DFT results

Calculations on TlSe-type In₀.₅Ga₀.₅Te with r2SCAN+rVV10 yield a magnetic moment of 0.00 μB/atom.

With r2SCAN+rVV10, we obtain for VSb3S6 [P21/m] (remark: the magnetic order is undecided) a magnetic moment of 0.20 μB/atom.

Calculations on MgGaAt5 [P21/m] with r2SCAN+rVV10 yield a magnetic moment of 0.00 μB/atom.

With DFT (r2SCAN), we obtain for NaFeO2 [R32] a magnetic moment of 0.00 μB/atom. Measurements on NaFeO2 (R-3m) find a saturation moment per atom of 1.25 μB (in a saturating field, pulsed-field magnetization to 25 T).

Calculations on KNa₂CdBiO [No. 63] with r2SCAN+rVV10 yield a magnetic moment of 0.00 μB/atom.

Calculations on Ba₂AlNbO₆ [No. 225] with DFT (r2SCAN) yield a magnetic moment of 0.00 μB/atom.

Calculations on SnGe2 [P-1] with DFT (r2SCAN) yield a magnetic moment of 0.00 μB/atom.

Calculations on In₂SiTe₅ [No. 20] with r2SCAN+rVV10 yield a magnetic moment of 0.00 μB/atom.